First-principles data

Q: What does vdW-DF-cx give for Zn2SSe in P-4m2?
A: The calculated energy gap is 1.74 eV.

Q: What does SevenNet-l3i5 (machine-learned potential) give for LiBaLaTeO6 in F-43m?
A: The ΔHf is -2.26 eV atom⁻¹.

Q: What does r2SCAN give for NbMoC2 in P4/mmm?
A: The θD^el is 732.1 K.

Task: estimate the PET-OMat-S (machine-learned potential) result for orthorhombic Zn2Mg2TeSe3 in Fmm2.
Answer: lowest optical-branch frequency at the BZ center (negative for an imaginary mode) 64.07 1/cm

Q: What does r2SCAN give for BaSrTiSnO6 in I-4 (remark: doubtful: it includes the strain energy of another functional's geometry)?
A: The ΔHf is -2.97 eV atom⁻¹.

Q: What does HSE06@PBE give for orthorhombic SnSi2O6 in C222 (ε_biax = +4.5% in the (001) plane)?
A: The calculated energy gap is 5.04 eV.

Task: estimate the r2SCAN result for monoclinic AlLuLa2O6 in C2/m (+0.8% [001] uniaxial strain).
Answer: hole effective mass (harmonic mean over directions) 1.361 m_e, strain energy 0.622 meV per atom and uniaxial stress (tension positive) 2.128 GPa

Q: What does MACE-MPA-0 (machine-learned potential) give for MgZnO2 in Pmc21?
A: The arithmetic mean of the Voigt and Reuss shear moduli is 43.33 GPa and the Hill Young's modulus EH is 116.5 GPa.

Q: What does PBEsol give for Al3PAs2 in P3m1?
A: The ΔHf is -0.49 eV atom⁻¹.

Experimentally, K2TeCl6 (Fm-3m) has a volume of 28.96 Å³/atom (diffraction).
Task: estimate the r2SCAN result for cubic K2TeCl6.
Answer: mean atomic volume 29.0 Å³ per atom

Q: What does LDA give for tetragonal GaMn2CrN in P4/mmm (P4/mmm site ordering, fraction of unlike pairs = 67%)?
A: The mean atomic volume is 10.2 Å³ per atom.

Task: estimate the r2SCAN result for trigonal ZnHgSe2 in P3m1.
Answer: mean atomic volume 26.0 Å³ per atom